We ran DFT (LDA) on WMo3SSe7 in Pm and found that its calculated minimum direct band gap is 1.189 eV.
We ran DFT-HSE06 on Ba2CaSe3 in P-3m1 and found that its calculated minimum direct band gap is 3.243 eV and its mh* (harmonic average over directions) is 0.501 m_e.
When GeSSr3 in Pm-3m is calculated with CAM-B3LYP, the calculated minimum direct band gap is 2.059 eV.
We ran r2SCAN+D3(BJ) on β-tellurium dioxide in Pbca (uniaxially strained by -0.8% along [001]) and found that its calculated minimum direct band gap is 2.560 eV. Experimentally, unstrained TeO2 (Pbca) has an optical gap of 3.7 eV (optical absorption).
We ran DFT-PBEsol on Nb2MoO8 in Cmm2 and found that its calculated minimum direct band gap is 1.706 eV.
When Ba2ZnS3 in Pnma (-0.8% biaxial strain in the (001) plane) is calculated with GW (G₀W₀@r2SCAN), the calculated minimum direct band gap is 3.268 eV. Measurements on unstrained Ba2ZnS3 (Pnma) find a band gap of 3.18 eV (powder, optical absorption spectrum).
When boron triiodide in P6_3/m is calculated with HSE06+D3, the calculated minimum direct band gap is 4.037 eV and the mh* (harmonic average over directions) is 2.255 m_e.
When tetracyanoethylene in P2_1/c is calculated with OFR2, the calculated minimum direct band gap is 2.203 eV.